Relaxed structures from a DFT study of Ir on Zn's site in ZnTe (F-43m)

They can include metastable forms and reference structures, such as a clean host or a free molecule. Learned potentials proposed many of the starting structures, and made any amorphous part.

A periodic cell (IrTe27Zn26, net moment 1 μB), relaxed in HSE06:
54
Lattice="9.1221 0 -9.1221 0 9.1221 -9.1221 9.1221 9.1221 0" pbc="T T T"
Zn 12.169 12.161 -18.192
Te 16.866 16.779 -16.858
Te 13.702 13.722 -16.714
Te 10.732 10.586 -16.615
Zn 9.159 12.165 -15.179
Zn 15.206 12.183 -15.202
Te 10.654 7.568 -13.656
Te 7.621 10.625 -13.682
Te 13.681 10.675 -13.675
Te 10.646 13.722 -13.652
Te 16.714 13.719 -13.697
Te 13.679 16.775 -13.676
Zn 6.067 6.108 -12.163
Zn 9.133 9.11 -12.152
Zn 6.072 12.131 -12.161
Zn 18.199 12.157 -12.169
Zn 12.156 12.183 -12.148
Te 13.663 7.568 -10.653
Te 16.649 10.554 -10.732
Te 10.62 4.501 -10.62
Te 7.603 7.592 -10.63
Te 4.548 10.627 -10.613
Te 10.643 10.636 -10.639
Te 7.588 13.653 -10.648
Te 13.66 13.718 -10.633
Te 10.483 16.792 -10.505
Zn 15.204 12.145 -9.164
Ir 9.13 0.223 -9.104
Zn 2.993 6.12 -9.097
Zn 9.12 6.063 -9.117
Zn 6.081 9.113 -9.104
Zn 12.16 9.108 -9.13
Zn 9.119 12.162 -9.117
Te 7.615 4.502 -7.617
Te 4.571 7.574 -7.585
Te 10.633 7.59 -7.604
Te 7.594 10.639 -7.595
Te 13.691 10.621 -7.622
Te 10.648 13.653 -7.587
Zn 6.145 0.009 -6.136
Zn 6.091 6.025 -6.1
Zn 0.017 6.11 -6.105
Zn 12.171 6.109 -6.065
Zn 9.107 9.111 -6.082
Zn 12.171 12.132 -6.075
Zn 3.105 9.079 -6.002
Te 4.558 4.525 -4.558
Te 7.58 7.569 -4.583
Te 10.617 10.628 -4.556
Zn 6.014 9.076 -3.105
Zn 2.973 0.017 -2.975
Zn 3.022 6.023 -3.016
Zn 9.095 6.111 -3.007
Zn 6.117 6.113 -0.011

A periodic cell (IrTe27Zn26, charge +3), relaxed in DD-RSH-CAM:
54
Lattice="9.1221 0 -9.1221 0 9.1221 -9.1221 9.1221 9.1221 0" pbc="T T T"
Te 10.499 10.532 -16.87
Te 13.664 13.652 -16.719
Te 16.722 16.768 -16.734
Te 10.631 7.613 -13.67
Te 7.603 10.622 -13.651
Te 13.671 10.659 -13.694
Te 10.645 13.652 -13.702
Te 16.695 13.655 -13.685
Te 13.671 16.663 -13.692
Zn 12.133 12.135 -12.157
Zn 6.101 6.082 -12.141
Zn 9.12 9.113 -12.126
Te 13.677 13.655 -10.67
Te 10.632 4.59 -10.646
Te 7.594 7.592 -10.648
Te 13.665 7.614 -10.644
Te 4.587 10.621 -10.639
Te 10.632 10.634 -10.645
Te 7.612 13.671 -10.632
Te 10.63 16.769 -10.64
Te 16.833 10.557 -10.527
Zn 9.116 6.117 -9.128
Zn 6.113 9.113 -9.124
Zn 12.117 9.111 -9.136
Zn 9.112 12.127 -9.131
Ir 9.099 18.103 -9.142
Zn 6.031 3.088 -9.024
Zn 3.092 6.036 -9.045
Te 7.597 4.59 -7.613
Te 4.568 7.613 -7.615
Te 10.635 7.592 -7.611
Te 7.596 10.634 -7.613
Te 13.641 10.621 -7.622
Te 10.613 13.667 -7.629
Zn 3.033 3.066 -6.092
Zn 9.009 3.073 -6.055
Zn 6.052 6.087 -6.065
Zn 12.125 6.073 -6.118
Zn 3.057 9.067 -6.062
Zn 9.108 9.111 -6.131
Zn 6.088 12.135 -6.109
Zn 5.994 0.109 -6.005
Zn 0.076 6.036 -6.023
Te 4.551 4.546 -4.571
Te 7.598 7.614 -4.584
Te 10.622 10.622 -4.606
Zn 3.112 0.109 -3.127
Zn 0.098 3.087 -3.09
Zn 9.037 6.036 -3.109
Zn 3.063 6.087 -3.066
Zn 6.045 9.075 -3.079
Zn 6.073 3.071 -3.045
Zn 3.065 3.073 -0.11
Zn 6.017 6.037 -0.083

A periodic cell (IrTe27Zn26, charge +2, net moment 1 μB), relaxed in DD-RSH-CAM:
54
Lattice="9.1221 0 -9.1221 0 9.1221 -9.1221 9.1221 9.1221 0" pbc="T T T"
Te 16.773 16.814 -16.779
Te 10.647 10.51 -16.714
Te 13.691 13.692 -16.714
Te 13.685 10.692 -13.68
Te 10.655 13.693 -13.674
Te 16.716 13.691 -13.688
Te 13.684 16.716 -13.682
Te 10.651 7.6 -13.646
Te 7.621 10.639 -13.647
Zn 6.097 6.096 -12.145
Zn 9.13 9.117 -12.126
Zn 12.144 12.165 -12.141
Te 13.644 7.594 -10.651
Te 16.717 10.496 -10.651
Te 10.624 4.529 -10.622
Te 7.609 7.591 -10.634
Te 4.595 10.638 -10.622
Te 10.637 10.647 -10.636
Te 7.616 13.696 -10.629
Te 13.678 13.689 -10.646
Te 10.586 16.813 -10.594
Ir 9.122 0.036 -9.122
Zn 6.059 3.044 -9.081
Zn 3.064 6.097 -9.061
Zn 9.122 6.087 -9.121
Zn 6.117 9.117 -9.113
Zn 12.128 9.114 -9.131
Zn 9.121 12.157 -9.123
Te 7.622 4.529 -7.618
Te 4.597 7.6 -7.592
Te 10.635 7.59 -7.608
Te 7.607 10.647 -7.607
Te 13.647 10.634 -7.62
Te 10.625 13.694 -7.616
Zn 3.032 3.07 -6.09
Zn 6.085 6.037 -6.086
Zn 0.057 6.097 -6.054
Zn 12.15 6.097 -6.095
Zn 9.112 9.114 -6.116
Zn 6.102 12.165 -6.1
Zn 6.043 0.111 -6.038
Zn 9.094 3.051 -6.048
Zn 3.12 9.059 -6
Te 4.559 4.54 -4.562
Te 7.592 7.594 -4.599
Te 10.623 10.634 -4.597
Zn 3.083 0.111 -3.079
Zn 0.038 3.047 -3.067
Zn 9.071 6.093 -3.067
Zn 6.001 9.049 -3.122
Zn 6.09 3.071 -3.03
Zn 3.035 6.038 -3.037
Zn 6.058 6.094 -0.054
Zn 3.069 3.049 -0.029

A periodic cell (IrTe27Zn26, charge +1), relaxed in DD-RSH-CAM:
54
Lattice="9.1221 0 -9.1221 0 9.1221 -9.1221 9.1221 9.1221 0" pbc="T T T"
Te 16.867 16.914 -16.867
Te 13.713 13.728 -16.732
Te 10.782 10.448 -16.575
Zn 9.159 6.158 -15.233
Zn 9.165 12.129 -15.177
Te 7.624 10.639 -13.655
Te 13.686 10.726 -13.68
Te 10.639 13.729 -13.651
Te 16.734 13.726 -13.707
Te 13.684 16.755 -13.681
Te 10.66 7.566 -13.619
Zn 6.08 6.099 -12.16
Zn 6.09 12.176 -12.152
Zn 9.13 9.115 -12.133
Zn 12.14 12.196 -12.132
Te 16.584 10.424 -10.791
Te 13.616 7.559 -10.661
Te 10.602 4.452 -10.603
Te 7.611 7.581 -10.632
Te 4.586 10.639 -10.619
Te 10.637 10.649 -10.636
Te 7.608 13.7 -10.638
Te 13.66 13.724 -10.626
Te 10.5 16.912 -10.499
Zn 15.24 6.158 -9.156
Zn 15.194 12.113 -9.16
Ir 9.123 0.326 -9.122
Zn 9.122 6.054 -9.122
Zn 3.007 6.157 -9.081
Zn 6.109 9.114 -9.113
Zn 12.135 9.111 -9.13
Zn 3.059 12.125 -9.078
Zn 9.12 12.174 -9.123
Te 7.641 4.452 -7.641
Te 4.623 7.566 -7.583
Te 10.632 7.579 -7.612
Te 7.606 10.65 -7.607
Te 13.656 10.634 -7.624
Te 10.633 13.697 -7.607
Zn 6.092 0.079 -6.087
Zn 6.115 5.971 -6.12
Zn 12.166 6.101 -6.079
Zn 9.113 9.112 -6.11
Zn 6.109 12.196 -6.105
Zn 12.153 12.174 -6.091
Zn 3.197 8.998 -5.923
Te 4.559 4.529 -4.562
Te 7.582 7.559 -4.628
Te 10.619 10.635 -4.59
Zn 5.921 8.985 -3.202
Zn 9.084 12.12 -3.057
Zn 3.032 0.079 -3.03
Zn 3.002 5.971 -3.005
Zn 9.091 6.158 -3.008

A periodic cell (IrTe27Zn26, net moment 3 μB), relaxed in DD-RSH-CAM:
54
Lattice="9.1221 0 -9.1221 0 9.1221 -9.1221 9.1221 9.1221 0" pbc="T T T"
Te 10.619 10.618 -16.746
Te 13.677 13.675 -16.723
Te 16.723 16.721 -16.724
Zn 9.126 6.085 -15.195
Zn 12.158 9.135 -15.208
Zn 15.203 12.167 -15.201
Te 10.643 7.604 -13.683
Te 7.603 10.643 -13.681
Te 13.682 10.643 -13.683
Te 10.643 13.676 -13.688
Te 16.723 13.677 -13.677
Te 13.683 16.721 -13.682
Zn 9.125 3.04 -12.152
Zn 6.085 6.086 -12.158
Zn 12.165 6.09 -12.162
Zn 9.123 9.128 -12.161
Zn 15.207 9.134 -12.158
Zn 12.164 12.167 -12.162
Te 10.643 4.562 -10.642
Te 7.602 7.602 -10.641
Te 13.684 7.604 -10.642
Te 4.563 10.643 -10.641
Te 10.642 10.642 -10.642
Te 16.742 10.622 -10.623
Te 7.603 13.685 -10.64
Te 13.688 13.676 -10.641
Te 10.642 16.721 -10.641
Zn 6.091 3.04 -9.117
Zn 12.153 3.038 -9.122
Zn 3.048 6.085 -9.116
Zn 9.123 6.087 -9.12
Zn 15.197 6.083 -9.124
Zn 6.083 9.128 -9.12
Zn 12.163 9.128 -9.121
Zn 9.123 12.169 -9.12
Ir 9.118 18.207 -9.124
Te 7.602 4.562 -7.6
Te 4.561 7.604 -7.6
Te 10.642 7.601 -7.601
Te 7.602 10.642 -7.601
Te 13.681 10.643 -7.602
Te 10.641 13.684 -7.602
Zn 6.081 0.015 -6.078
Zn 3.041 3.05 -6.08
Zn 9.123 3.038 -6.09
Zn 6.082 6.09 -6.078
Zn 12.161 6.085 -6.082
Zn 9.123 9.128 -6.08
Te 4.561 4.561 -4.56
Te 7.601 7.604 -4.559
Te 10.641 10.643 -4.561
Zn 3.043 0.015 -3.04
Zn 6.084 3.05 -3.038
Zn 9.121 6.083 -3.046

A periodic cell (IrTe27Zn26, charge -1, net moment 2 μB), relaxed in DD-RSH-CAM with forces of up to 0.15 eV/Å left:
54
Lattice="9.1221 0 -9.1221 0 9.1221 -9.1221 9.1221 9.1221 0" pbc="T T T"
Zn 12.16 12.124 -18.185
Zn 15.261 15.271 -18.199
Te 16.826 16.845 -16.83
Te 13.699 13.706 -16.738
Te 10.744 10.582 -16.618
Zn 18.197 15.272 -15.262
Zn 9.177 12.125 -15.201
Zn 15.205 12.189 -15.202
Zn 12.174 15.205 -15.193
Zn 15.248 18.207 -15.247
Te 10.638 7.563 -13.669
Te 7.597 10.632 -13.689
Te 13.684 10.662 -13.681
Te 10.629 13.707 -13.667
Te 16.74 13.704 -13.696
Te 13.684 16.746 -13.682
Zn 9.126 9.121 -12.169
Zn 18.184 12.115 -12.155
Zn 12.164 12.189 -12.159
Zn 15.195 15.204 -12.17
Zn 12.134 6.035 -12.135
Zn 6.091 12.162 -12.149
Zn 9.168 15.271 -12.106
Zn 12.119 18.207 -12.118
Te 16.637 10.555 -10.732
Te 10.624 4.486 -10.628
Te 7.605 7.588 -10.638
Te 13.667 7.563 -10.641
Te 4.551 10.632 -10.644
Te 10.641 10.644 -10.641
Te 7.6 13.705 -10.644
Te 13.67 13.704 -10.623
Te 10.535 16.845 -10.54
Zn 15.214 12.114 -9.182
Zn 12.102 15.271 -9.167
Ir 9.134 0.287 -9.11
Zn 9.123 6.05 -9.121
Zn 6.074 9.121 -9.118
Zn 12.171 9.12 -9.124
Zn 9.122 12.191 -9.122
Te 7.616 4.487 -7.619
Te 4.573 7.563 -7.606
Te 10.637 7.587 -7.605
Te 7.602 10.644 -7.603
Te 13.691 10.632 -7.601
Te 10.642 13.704 -7.6
Zn 6.107 6.036 -6.11
Zn 9.119 9.121 -6.073
Zn 12.153 12.162 -6.092
Zn 3.1 9.072 -6.021
Te 4.56 4.544 -4.561
Te 7.602 7.563 -4.578
Te 10.645 10.632 -4.554
Zn 6.025 9.072 -3.097

A periodic cell (IrTe27Zn26, charge -2, net moment 1 μB), relaxed in DD-RSH-CAM:
54
Lattice="9.1221 0 -9.1221 0 9.1221 -9.1221 9.1221 9.1221 0" pbc="T T T"
Zn 12.131 12.139 -18.17
Zn 15.258 15.232 -18.176
Te 16.84 16.765 -16.833
Te 10.656 10.611 -16.704
Te 13.685 13.693 -16.718
Zn 15.284 18.162 -15.277
Zn 12.145 9.154 -15.209
Zn 9.188 12.139 -15.228
Zn 15.184 12.175 -15.182
Zn 12.176 15.204 -15.181
Zn 18.184 15.231 -15.249
Te 10.637 7.573 -13.694
Te 7.6 10.63 -13.708
Te 13.679 10.629 -13.678
Te 10.639 13.693 -13.671
Te 16.714 13.697 -13.684
Te 13.678 16.757 -13.678
Zn 9.126 9.12 -12.184
Zn 6.08 12.133 -12.156
Zn 12.177 12.175 -12.173
Zn 15.184 15.21 -12.169
Zn 12.146 6.08 -12.138
Zn 15.213 9.15 -12.147
Zn 18.175 12.145 -12.135
Zn 9.183 15.235 -12.099
Zn 12.078 18.165 -12.077
Te 16.707 10.613 -10.667
Te 10.635 4.526 -10.634
Te 7.598 7.601 -10.635
Te 13.701 7.575 -10.633
Te 4.527 10.63 -10.637
Te 10.646 10.633 -10.642
Te 7.589 13.67 -10.647
Te 13.669 13.699 -10.636
Te 10.511 16.786 -10.516
Zn 15.231 12.138 -9.191
Zn 12.095 15.241 -9.176
Ir 9.104 0.182 -9.106
Zn 9.119 6.06 -9.115
Zn 6.049 9.121 -9.108
Zn 12.189 9.119 -9.12
Zn 9.121 12.176 -9.115
Te 7.6 4.525 -7.602
Te 4.537 7.574 -7.599
Te 10.639 7.598 -7.596
Te 7.593 10.634 -7.59
Te 13.714 10.629 -7.599
Te 10.652 13.668 -7.583
Zn 6.094 6.08 -6.091
Zn 12.167 12.132 -6.075
Zn 9.114 9.119 -6.046
Te 4.559 4.55 -4.554
Te 7.602 7.572 -4.538
Te 10.64 10.633 -4.529

A periodic cell (IrTe27Zn26, charge -3), relaxed in DD-RSH-CAM:
54
Lattice="9.1221 0 -9.1221 0 9.1221 -9.1221 9.1221 9.1221 0" pbc="T T T"
Ir 18.219 18.221 -18.22
Zn 12.092 12.088 -18.134
Zn 15.246 15.249 -18.144
Te 10.548 10.543 -16.788
Te 16.762 16.779 -16.762
Te 13.666 13.664 -16.73
Zn 12.103 9.217 -15.252
Zn 9.207 12.096 -15.248
Zn 15.175 12.181 -15.173
Zn 12.165 15.173 -15.195
Zn 18.149 15.251 -15.246
Zn 15.229 18.159 -15.225
Te 10.635 7.589 -13.705
Te 7.58 10.639 -13.694
Te 13.679 10.618 -13.681
Te 10.629 13.669 -13.688
Te 16.728 13.669 -13.666
Te 13.671 16.692 -13.669
Zn 9.121 9.124 -12.19
Zn 12.186 12.178 -12.186
Zn 15.202 15.18 -12.161
Zn 12.135 6.1 -12.132
Zn 15.251 9.214 -12.102
Zn 18.138 12.089 -12.096
Zn 6.088 12.165 -12.134
Zn 9.219 15.251 -12.107
Zn 12.109 18.151 -12.109
Te 10.639 4.511 -10.641
Te 7.603 7.595 -10.63
Te 13.706 7.589 -10.633
Te 16.786 10.546 -10.555
Te 4.528 10.638 -10.645
Te 10.643 10.643 -10.641
Te 7.597 13.714 -10.636
Te 13.688 13.674 -10.632
Te 10.561 16.793 -10.567
Zn 15.25 12.1 -9.207
Zn 12.107 15.255 -9.219
Zn 9.118 6.031 -9.114
Zn 6.043 9.125 -9.112
Zn 12.191 9.123 -9.116
Zn 9.12 12.2 -9.115
Te 7.587 4.519 -7.588
Te 4.524 7.59 -7.6
Te 10.633 7.591 -7.599
Te 7.596 10.641 -7.593
Te 13.696 10.64 -7.582
Te 10.641 13.714 -7.596
Zn 6.096 6.108 -6.092
Zn 12.143 12.166 -6.085
Zn 9.117 9.123 -6.039
Te 4.556 4.568 -4.552
Te 7.6 7.591 -4.522
Te 10.647 10.64 -4.531

A periodic cell (IrTe27Zn26, charge +1, net moment 2 μB), relaxed in DD-RSH-CAM:
54
Lattice="9.1221 0 -9.1221 0 9.1221 -9.1221 9.1221 9.1221 0" pbc="T T T"
Te 10.602 10.619 -16.754
Te 16.803 16.689 -16.79
Te 13.684 13.691 -16.712
Zn 12.16 9.134 -15.2
Te 10.651 7.607 -13.68
Te 7.621 10.633 -13.684
Te 13.681 10.653 -13.684
Te 10.658 13.691 -13.681
Te 16.707 13.692 -13.686
Te 13.682 16.749 -13.683
Zn 9.149 3.084 -12.174
Zn 6.085 6.108 -12.155
Zn 9.131 9.12 -12.151
Zn 15.202 9.133 -12.167
Zn 12.161 12.16 -12.158
Te 13.679 13.693 -10.653
Te 10.644 4.581 -10.641
Te 7.603 7.607 -10.639
Te 13.688 7.609 -10.648
Te 4.554 10.631 -10.622
Te 10.646 10.638 -10.644
Te 16.756 10.628 -10.621
Te 7.595 13.641 -10.649
Te 10.564 16.69 -10.572
Zn 6.077 3.079 -9.097
Zn 12.166 3.073 -9.139
Zn 3.056 6.059 -9.064
Zn 9.123 6.102 -9.12
Zn 6.09 9.121 -9.112
Zn 12.156 9.12 -9.129
Zn 9.123 12.146 -9.12
Te 7.602 4.581 -7.6
Te 4.558 7.61 -7.593
Te 10.642 7.607 -7.603
Te 7.599 10.639 -7.598
Te 13.691 10.629 -7.621
Te 10.651 13.639 -7.592
Zn 6.114 0.038 -6.106
Zn 3.06 3.021 -6.065
Zn 9.101 3.078 -6.071
Zn 0.058 6.052 -6.055
Zn 6.07 6.091 -6.07
Zn 12.16 6.106 -6.085
Zn 9.115 9.12 -6.089
Zn 6.083 12.159 -6.084
Te 4.562 4.549 -4.56
Te 7.595 7.607 -4.561
Te 10.624 10.632 -4.557
Zn 6.066 3.023 -3.051
Zn 9.069 6.052 -3.063
Zn 3.012 0.039 -3.011
Zn 3.056 6.091 -3.048
Zn 6.066 6.057 -0.05
Ir 9.113 9.11 -0.006

A periodic cell (IrTe27Zn26, net moment 1 μB), relaxed in DD-RSH-CAM:
54
Lattice="9.1221 0 -9.1221 0 9.1221 -9.1221 9.1221 9.1221 0" pbc="T T T"
Zn 12.169 12.16 -18.186
Te 16.882 16.785 -16.871
Te 13.706 13.728 -16.715
Te 10.74 10.584 -16.606
Zn 6.153 9.124 -15.265
Zn 9.164 12.165 -15.178
Zn 15.207 12.185 -15.205
Te 10.654 7.566 -13.651
Te 7.621 10.625 -13.684
Te 13.682 10.684 -13.674
Te 16.715 13.725 -13.7
Te 13.679 16.784 -13.675
Te 10.645 13.729 -13.649
Zn 6.064 6.11 -12.165
Zn 9.132 9.11 -12.152
Zn 6.069 12.125 -12.163
Zn 18.193 12.157 -12.17
Zn 12.154 12.185 -12.145
Te 13.659 7.566 -10.653
Te 16.644 10.551 -10.74
Te 7.585 13.648 -10.651
Te 10.618 4.496 -10.618
Te 7.603 7.592 -10.63
Te 4.544 10.627 -10.612
Te 10.643 10.637 -10.639
Te 13.657 13.724 -10.63
Te 10.467 16.8 -10.492
Zn 15.205 12.142 -9.171
Ir 9.13 0.24 -9.102
Zn 2.987 6.122 -9.095
Zn 9.12 6.063 -9.117
Zn 6.081 9.114 -9.106
Zn 12.16 9.108 -9.129
Zn 9.12 12.161 -9.117
Te 7.618 4.496 -7.62
Te 4.574 7.573 -7.586
Te 10.633 7.591 -7.604
Te 7.594 10.64 -7.594
Te 13.695 10.621 -7.622
Te 10.651 13.648 -7.584
Zn 6.093 6.018 -6.104
Zn 0.02 6.11 -6.108
Zn 12.173 6.111 -6.064
Zn 9.109 9.112 -6.082
Zn 12.174 12.126 -6.073
Zn 3.111 9.071 -5.994
Te 4.559 4.526 -4.558
Te 7.58 7.566 -4.589
Te 10.617 10.629 -4.554
Zn 6.007 9.067 -3.112
Zn 2.965 0.011 -2.967
Zn 3.02 6.016 -3.013
Zn 9.09 6.113 -3.004
Zn 6.121 6.115 -0.014
